Crystal	Space group	Case	Functional	Result	measured
Al2ZnS4	I-4, #82	-	r2SCAN, harmonic	lowest zone-centre optical mode frequency calculated with r2SCAN (negative if imaginary) 120 1/cm; r2SCAN wavenumber of the highest optical mode at Γ excluding the non-analytical term 449 1/cm; lowest r2SCAN phonon frequency at zone-boundary points q = G/2 (negative if imaginary) 73 1/cm; r2SCAN most negative phonon frequency (0 if no imaginary modes) 0 1/cm; maximum phonon frequency (r2SCAN) 503 1/cm; mean phonon wavenumber at the r²SCAN level 269 1/cm	-
Th2BiSb	P4/mmm	-	r2SCAN, harmonic	lowest zone-centre optical mode frequency calculated with r2SCAN (negative if imaginary) 33 1/cm; r2SCAN wavenumber of the highest optical mode at Γ excluding the non-analytical term 145 1/cm; lowest r2SCAN phonon frequency at zone-boundary points q = G/2 (negative if imaginary) 27 1/cm; r2SCAN most negative phonon frequency (0 if no imaginary modes) 0 1/cm; maximum phonon frequency (r2SCAN) 145 1/cm; mean phonon wavenumber at the r²SCAN level 92 1/cm	-
rhombohedral LaGaO3	R-3c	-	r2SCAN, harmonic	lowest zone-centre optical mode frequency calculated with r2SCAN (negative if imaginary) 37 1/cm; r2SCAN wavenumber of the highest optical mode at Γ excluding the non-analytical term 719 1/cm; lowest r2SCAN phonon frequency at zone-boundary points q = G/2 (negative if imaginary) 65 1/cm; r2SCAN most negative phonon frequency (0 if no imaginary modes) 0 1/cm; maximum phonon frequency (r2SCAN) 719 1/cm; mean phonon wavenumber at the r²SCAN level 313 1/cm	-
SnIn2La	P4/mmm, #123	-	r2SCAN, harmonic	lowest zone-centre optical mode frequency calculated with r2SCAN (negative if imaginary) 37 1/cm; r2SCAN wavenumber of the highest optical mode at Γ excluding the non-analytical term 147 1/cm; lowest r2SCAN phonon frequency at zone-boundary points q = G/2 (negative if imaginary) 33 1/cm; r2SCAN most negative phonon frequency (0 if no imaginary modes) 0 1/cm; maximum phonon frequency (r2SCAN) 153 1/cm; mean phonon wavenumber at the r²SCAN level 89 1/cm	-
Cu2CaP2	I4/mmm, #139	-	r2SCAN, harmonic	lowest zone-centre optical mode frequency calculated with r2SCAN (negative if imaginary) -65 1/cm; r2SCAN wavenumber of the highest optical mode at Γ excluding the non-analytical term 369 1/cm; lowest r2SCAN phonon frequency at zone-boundary points q = G/2 (negative if imaginary) 24 1/cm; r2SCAN most negative phonon frequency (0 if no imaginary modes) -65 1/cm; maximum phonon frequency (r2SCAN) 369 1/cm	-
half-Heusler RuTaSb	-	element: Sb	r2SCAN, harmonic	lowest zone-centre optical mode frequency calculated with r2SCAN (negative if imaginary) 162 1/cm; r2SCAN wavenumber of the highest optical mode at Γ excluding the non-analytical term 233 1/cm; lowest r2SCAN phonon frequency at zone-boundary points q = G/2 (negative if imaginary) 104 1/cm; r2SCAN most negative phonon frequency (0 if no imaginary modes) 0 1/cm; maximum phonon frequency (r2SCAN) 292 1/cm; mean phonon wavenumber at the r²SCAN level 170 1/cm	-
AlNaBr4	I-42m, #121	-	r2SCAN+rVV10, harmonic	lowest zone-centre optical mode frequency calculated with r2SCAN (negative if imaginary) 38 1/cm; r2SCAN wavenumber of the highest optical mode at Γ excluding the non-analytical term 399 1/cm; lowest r2SCAN phonon frequency at zone-boundary points q = G/2 (negative if imaginary) -14 1/cm; r2SCAN most negative phonon frequency (0 if no imaginary modes) -14 1/cm; maximum phonon frequency (r2SCAN) 431 1/cm	-
Na2KB3O6	C2/c, #15	-	r2SCAN, harmonic	lowest zone-centre optical mode frequency calculated with r2SCAN (negative if imaginary) 72 1/cm; r2SCAN wavenumber of the highest optical mode at Γ excluding the non-analytical term 1565 1/cm; lowest r2SCAN phonon frequency at zone-boundary points q = G/2 (negative if imaginary) 20 1/cm; r2SCAN most negative phonon frequency (0 if no imaginary modes) 0 1/cm; maximum phonon frequency (r2SCAN) 1570 1/cm; mean phonon wavenumber at the r²SCAN level 517 1/cm	-
Cs2K2CdP2	R-3m	element: K	r2SCAN+rVV10, harmonic	lowest zone-centre optical mode frequency calculated with r2SCAN (negative if imaginary) 37 1/cm; r2SCAN wavenumber of the highest optical mode at Γ excluding the non-analytical term 350 1/cm; lowest r2SCAN phonon frequency at zone-boundary points q = G/2 (negative if imaginary) 18 1/cm; r2SCAN most negative phonon frequency (0 if no imaginary modes) 0 1/cm; maximum phonon frequency (r2SCAN) 376 1/cm; mean phonon wavenumber at the r²SCAN level 108 1/cm	-
Zn2Se3O7	P1, #1	-	r2SCAN+rVV10, harmonic	lowest zone-centre optical mode frequency calculated with r2SCAN (negative if imaginary) 58 1/cm; r2SCAN wavenumber of the highest optical mode at Γ excluding the non-analytical term 835 1/cm; lowest r2SCAN phonon frequency at zone-boundary points q = G/2 (negative if imaginary) 26 1/cm; r2SCAN most negative phonon frequency (0 if no imaginary modes) 0 1/cm; maximum phonon frequency (r2SCAN) 860 1/cm; mean phonon wavenumber at the r²SCAN level 335 1/cm	-
Zr2ReTc3	R-3m	-	r2SCAN, harmonic	lowest zone-centre optical mode frequency calculated with r2SCAN (negative if imaginary) 117 1/cm; r2SCAN wavenumber of the highest optical mode at Γ excluding the non-analytical term 294 1/cm; lowest r2SCAN phonon frequency at zone-boundary points q = G/2 (negative if imaginary) 67 1/cm; r2SCAN most negative phonon frequency (0 if no imaginary modes) 0 1/cm; maximum phonon frequency (r2SCAN) 294 1/cm; mean phonon wavenumber at the r²SCAN level 149 1/cm	-
AlN	Fm-3m	-	r2SCAN, harmonic	lowest zone-centre optical mode frequency calculated with r2SCAN (negative if imaginary) 466 1/cm; r2SCAN wavenumber of the highest optical mode at Γ excluding the non-analytical term 466 1/cm; lowest r2SCAN phonon frequency at zone-boundary points q = G/2 (negative if imaginary) 306 1/cm; r2SCAN most negative phonon frequency (0 if no imaginary modes) 0 1/cm; maximum phonon frequency (r2SCAN) 905 1/cm; mean phonon wavenumber at the r²SCAN level 500 1/cm	AlN (F-43m): highest zone-centre phonon = 646 cm⁻¹ (film, infrared spectroscopic ellipsometry)
RhAcH3	Pm-3m, #221	-	r2SCAN, harmonic	lowest zone-centre optical mode frequency calculated with r2SCAN (negative if imaginary) 86 1/cm; r2SCAN wavenumber of the highest optical mode at Γ excluding the non-analytical term 934 1/cm; lowest r2SCAN phonon frequency at zone-boundary points q = G/2 (negative if imaginary) -362 1/cm; r2SCAN most negative phonon frequency (0 if no imaginary modes) -362 1/cm; maximum phonon frequency (r2SCAN) 935 1/cm	-
TiS2	R-3m, #166	-	r2SCAN+rVV10, harmonic	lowest zone-centre optical mode frequency calculated with r2SCAN (negative if imaginary) 135 1/cm; r2SCAN wavenumber of the highest optical mode at Γ excluding the non-analytical term 378 1/cm; lowest r2SCAN phonon frequency at zone-boundary points q = G/2 (negative if imaginary) -37 1/cm; most negative phonon frequency at the r²SCAN level (negative denotes imaginary, 0 if there are no imaginary modes) -37 1/cm; maximum phonon frequency (r2SCAN) 403 1/cm	-
LiYCu2O4	P4/mmm	-	r2SCAN, harmonic	lowest zone-centre optical mode frequency calculated with r2SCAN (negative if imaginary) -114 1/cm; r2SCAN wavenumber of the highest optical mode at Γ excluding the non-analytical term 626 1/cm; lowest r2SCAN phonon frequency at zone-boundary points q = G/2 (negative if imaginary) -141 1/cm; r2SCAN most negative phonon frequency (0 if no imaginary modes) -141 1/cm; maximum phonon frequency (r2SCAN) 640 1/cm	-
RuSb2Te	P21/c	element: Sb	r2SCAN, harmonic	lowest zone-centre optical mode frequency calculated with r2SCAN (negative if imaginary) 58 1/cm; r2SCAN wavenumber of the highest optical mode at Γ excluding the non-analytical term 248 1/cm; lowest r2SCAN phonon frequency at zone-boundary points q = G/2 (negative if imaginary) 44 1/cm; r2SCAN most negative phonon frequency (0 if no imaginary modes) 0 1/cm; maximum phonon frequency (r2SCAN) 258 1/cm; mean phonon wavenumber at the r²SCAN level 154 1/cm	-
Mo2NiLi7O10	P-1, #2	-	harmonic phonons (r2SCAN, with PBEsol+U's Born charges)	lowest zone-centre optical mode frequency calculated with r2SCAN (negative if imaginary) 65 1/cm; r2SCAN wavenumber of the highest optical mode at Γ excluding the non-analytical term 815 1/cm; lowest r2SCAN phonon frequency at zone-boundary points q = G/2 (negative if imaginary) 46 1/cm; r2SCAN most negative phonon frequency (0 if no imaginary modes) 0 1/cm; maximum phonon frequency (r2SCAN) 836 1/cm; mean phonon wavenumber at the r²SCAN level 379 1/cm	-
CdCuCsS2	I-4m2, #119	element: Cu	r2SCAN+rVV10, harmonic	lowest zone-centre optical mode frequency calculated with r2SCAN (negative if imaginary) 30 1/cm; r2SCAN wavenumber of the highest optical mode at Γ excluding the non-analytical term 272 1/cm; lowest r2SCAN phonon frequency at zone-boundary points q = G/2 (negative if imaginary) -35 1/cm; r2SCAN most negative phonon frequency (0 if no imaginary modes) -35 1/cm; maximum phonon frequency (r2SCAN) 306 1/cm	-
fcc ScH2	-	-	r2SCAN, harmonic	lowest zone-centre optical mode frequency calculated with r2SCAN (negative if imaginary) 998 1/cm; r2SCAN wavenumber of the highest optical mode at Γ excluding the non-analytical term 1231 1/cm; lowest r2SCAN phonon frequency at zone-boundary points q = G/2 (negative if imaginary) 179 1/cm; r2SCAN most negative phonon frequency (0 if no imaginary modes) 0 1/cm; maximum phonon frequency (r2SCAN) 1269 1/cm; mean phonon wavenumber at the r²SCAN level 811 1/cm	-
Rh2LiSb	Fm-3m, #225	element: Sb	r2SCAN, harmonic	lowest zone-centre optical mode frequency calculated with r2SCAN (negative if imaginary) 167 1/cm; r2SCAN wavenumber of the highest optical mode at Γ excluding the non-analytical term 386 1/cm; lowest r2SCAN phonon frequency at zone-boundary points q = G/2 (negative if imaginary) 96 1/cm; r2SCAN most negative phonon frequency (0 if no imaginary modes) 0 1/cm; maximum phonon frequency (r2SCAN) 394 1/cm; mean phonon wavenumber at the r²SCAN level 211 1/cm	-
MoGeSi	I4mm	element: Ge	r2SCAN, harmonic	lowest zone-centre optical mode frequency calculated with r2SCAN (negative if imaginary) 198 1/cm; r2SCAN wavenumber of the highest optical mode at Γ excluding the non-analytical term 366 1/cm; lowest r2SCAN phonon frequency at zone-boundary points q = G/2 (negative if imaginary) 145 1/cm; r2SCAN most negative phonon frequency (0 if no imaginary modes) 0 1/cm; maximum phonon frequency (r2SCAN) 380 1/cm; mean phonon wavenumber at the r²SCAN level 237 1/cm	-
Sn5Ni4Li	P-6m2, #187	-	r2SCAN, harmonic	lowest zone-centre optical mode frequency calculated with r2SCAN (negative if imaginary) 63 1/cm; r2SCAN wavenumber of the highest optical mode at Γ excluding the non-analytical term 390 1/cm; lowest r2SCAN phonon frequency at zone-boundary points q = G/2 (negative if imaginary) 34 1/cm; r2SCAN most negative phonon frequency (0 if no imaginary modes) 0 1/cm; maximum phonon frequency (r2SCAN) 399 1/cm; mean phonon wavenumber at the r²SCAN level 167 1/cm	-
PdSrH3	Pm-3m, #221	at: R	r2SCAN, harmonic	lowest zone-centre optical mode frequency calculated with r2SCAN (negative if imaginary) 130 1/cm; r2SCAN wavenumber of the highest optical mode at Γ excluding the non-analytical term 1034 1/cm; lowest r2SCAN phonon frequency at zone-boundary points q = G/2 (negative if imaginary) 93 1/cm; r2SCAN most negative phonon frequency (0 if no imaginary modes) 0 1/cm; maximum phonon frequency (r2SCAN) 1057 1/cm; mean phonon wavenumber at the r²SCAN level 543 1/cm	-
ZrLi2N2	P-3m1, #164	-	r2SCAN, harmonic	lowest zone-centre optical mode frequency calculated with r2SCAN (negative if imaginary) 200 1/cm; r2SCAN wavenumber of the highest optical mode at Γ excluding the non-analytical term 639 1/cm; lowest r2SCAN phonon frequency at zone-boundary points q = G/2 (negative if imaginary) 89 1/cm; r2SCAN most negative phonon frequency (0 if no imaginary modes) 0 1/cm; maximum phonon frequency (r2SCAN) 703 1/cm; mean phonon wavenumber at the r²SCAN level 416 1/cm	-